Computed values

| Crystal | Symmetry | System | Theory | Remark | Result | measured |
|---|---|---|---|---|---|---|
| Ag1 Hg1 Li6 | P4/mmm | - | SevenNet-l3i5 (machine-learned potential) | - | volume per atom 17.4 A^3/atom | - |
| Pd1 Pt3 | Pm-3m | (111) surface, t_film = 11.4 Å | MACE-MPA-0 (machine-learned potential) | - | surface energy 1.63 J/m2 | - |
| Ge1 Si5 W3 | Fmm2 | neutral germanium antisite on the tungsten site (GeW) (next to 3 Ge and 7 Si), cell size N_atoms = 27 | DFT (r2SCAN) | - | density of states within about 0.4 eV of the Fermi energy 0.212 states/eV per atom | - |
| Al1 In1 Se4 Tl2 | I-42m | - | rev-vdW-DF2 | - | electron band mass 0.36 m_e | - |
| Al8 As3 P4 Sb1 | R3m | - | DFT-PBE | doubtful: it includes the strain energy of another functional's geometry | mixing energy relative to Al2PAs and Al2PSb in the R3m structure 8.965 meV/atom | - |
| As1 Li1 Mn1 | P4/nmm | (100) surface, t_film = 9.6 Å | DFT-PBEsol | not the ground state | density of states within about 0.2 eV of the Fermi energy 0.495 states/eV per atom; electron spin polarization in an energy window around EF -7.97 %; largest atomic spin magnetic moment 2.918 μ_B | - |
| Ge1 Si1 | Pmna | at a (001) biaxial strain of -3% | DFT (LDA) | - | calculated energy gap between occupied and unoccupied states 0.032 eV; calculated largest energy gap near the Fermi level 0.225 eV | Si0.5Ge0.5 (alloy, amorphous): optical gap = 1.43 eV (film, hydrogenated a-Si,Ge:H, about 50 at.% Ge, magnetron sputtered, Tauc plot) |
| Al1 N2 Sc1 | C2/m | (010) surface, t_film = 7.6 Å | DFT-PBEsol | - | calculated energy gap 0.65 eV | - |
| Ba2 La1 O6 Ru1 | R-3 | substitutional iridium impurity at the ruthenium site (IrRu), x_Ir = 14.3% | DFT-PBEsol | doubtful | cell length a 6.054 angstrom; lattice constant c 14.56 angstrom; average bond length at the dopant site (6 nearest neighbors) 1.959 angstrom; volumetric strain based on volume per atom 0.038 % | - |
| Li2 Na2 Se1 Te1 | R3m | (11-20) surface, t_film = 11.8 Å | r²SCAN+D3(BJ) | - | E_vac − E_VBM 4.79 eV | - |
| Ge2 Si2 Ti1 Zr1 | F222 | - | DFT (LDA) | doubtful: it includes the strain energy of another functional's geometry | ΔEf -0.58 eV per atom | - |
| Cd3 Se2 Te2 Zn1 | P3m1 | substitutional indium impurity at the cadmium site (InCd) (next to 4 Te), site fraction 1/12 | DFT-PBE | - | cell length a 4.456 angstrom; lattice constant c 14.74 angstrom; average bond length at the dopant site (4 nearest neighbors) 2.858 angstrom; volumetric strain based on volume per atom 0.884 % | - |
| Al1 Si1 Sr1 | P-6m2 | neutral aluminum antisite on the silicon site (AlSi), cell size N_atoms = 24 | MS2 | - | density of states within about 0.4 eV of the Fermi energy 0.370 states/eV per atom | - |
| MnP-type PdSi | Pnma | (001) surface, 6.2 Å film | WC | - | density of states within about 0.2 eV of the Fermi energy 0.455 states/eV per atom | - |
| fluorite-type nickel disilicide | - | (111) surface, t_film = 15.7 Å | DFT (r2SCAN) | doubtful: it includes the strain energy of another functional's geometry | surface energy 1.15 J/m2 | - |
| C1 Ge1 Sn2 | R3m | substitutional niobium impurity at the tin site (NbSn) (3-fold site), site fraction 1/14 | PET-OMAD-S (machine-learned potential) | - | substitution energy E_sub 0.06 eV | - |
| Br1 Cl1 K2 | P4/mmm | - | WC | doubtful: it includes the strain energy of another functional's geometry | ΔEf -1.91 eV per atom | - |
| AlGaCO | Pm | - | PBE+D3(BJ) | - | volume per atom 12.0 A^3/atom | - |
| Hf3 O8 W1 | P-4m2 | - | r²SCAN+D3(BJ) | - | ΔEf -3.21 eV per atom | - |
| orthorhombic NiGe | Pnma | (100) surface, 10.8 Å film | DFT-PBE | doubtful | density of states within about 0.2 eV of the Fermi energy 0.444 states/eV per atom | - |
| Al2 As1 In2 P3 | Pmm2 | substitutional zinc impurity at the aluminum site (ZnAl) (next to 4 P), site fraction 1/8 | AM05 | - | calculated largest energy gap near the Fermi level 1.272 eV; calculated energy gap between occupied and unoccupied states 0.000 eV | - |
| Ba1 Ca8 Sr1 | P4/m | (110) surface, t_film = 6.2 Å | DFT (r2SCAN) | - | vacuum work function 2.76 eV | - |
| C1 Hf1 N1 Zr1 | P3m1 | neutral hafnium antisite on the zirconium site (HfZr), 36-site supercell, all Δμ = 0 relative to the elemental phases | SevenNet-0 (machine-learned potential) | - | defect formation energy -0.24 eV | - |
| β-GaAlO3 | - | (100) surface, t_film = 17.9 Å | DFT-PBE | - | calculated energy gap 3.09 eV | GaAlO3 (alloy, R-3c): band gap = 6.45 eV (film, XPS energy-loss onset) |
| Al3 As4 Ga1 | C2/m | substitutional selenium impurity at the arsenic site (SeAs) (next to 3 Al and 3 Ga), 25% Se-doped, under -1.2% (11-20) epitaxial strain | DFT (LDA) | - | density of states within about 0.4 eV of the Fermi energy 0.185 states/eV per atom | - |
| ThCu2H2 | P6/mmm | - | r²SCAN+SOC | - | density of states within about 0.4 eV of the Fermi energy 0.431 states/eV per atom | - |
| Al4 N5 Y1 | R-3m | substitutional carbon impurity at the nitrogen site (CN) (site 1 of 3), x_C = 20% | DFT-PBE | - | calculated energy gap between occupied and unoccupied states 0.000 eV | - |
| bcc thallium | - | (111) surface, t_film = 5.7 Å | DFT-PBEsol | doubtful | density of states within about 0.2 eV of the Fermi energy 0.576 states/eV per atom | - |
| Br4 Hf2 N4 Ti1 Zr1 | Fmm2 | - | PBE+D3(BJ) | doubtful | hole conductivity effective mass (directional harmonic mean) 0.537 m_e | - |
| zinc blende ZnS | - | (110) surface, t_film = 7.6 Å | PET-MAD-S 1.6 (machine-learned potential) | - | surface energy 0.54 J/m2 | - |
| arsenic trisulfide (As2S3) | - | isolated sheet | DFT-PBEsol | doubtful: it includes the strain energy of another functional's geometry | ΔEf -0.09 eV per atom | - |
| Al2 Mn1 Ni1 | P4/mmm | - | DFT (LDA) | - | density of states within about 0.2 eV of the Fermi energy 0.471 states/eV per atom; average Fermi velocity 4.253 10⁵ m/s; electron spin polarization in an energy window around EF -34.46 %; largest atomic spin magnetic moment 1.848 μ_B | - |